Calculated properties

rhombohedral ordered AlAs₀.₇₅Sb₀.₂₅ (space group R3m, #160), (0001) in-plane biaxial strain of -1%
functional: PET-OMAD-S (machine-learned potential)
remark: without LO-TO splitting
ω_max(Γ): 366 cm⁻¹

tetragonal TiCoAl₂ (space group I4/mmm, #139)
functional: EAM (force field)
remark: doubtful: it relaxed to a cell whose proportions differ from the given one's by over 8%; without LO-TO splitting
ω_max(Γ): 297 cm⁻¹

trigonal K₂PtC₂ (space group P-3m1, #164), +2% uniaxial strain parallel to [11-20]
functional: GGA-PBE
remark: without LO-TO splitting
ω_max(Γ): 1780 cm⁻¹
expt.: unstrained K2PtC2 (P-3m1): highest zone-centre phonon = 1840 cm⁻¹ (powder, Raman)

trigonal Ti₂CrN₃ (space group P-3m1, #164)
functional: PET-OMat-S (machine-learned potential)
remark: without LO-TO splitting
ω_max(Γ): 557 cm⁻¹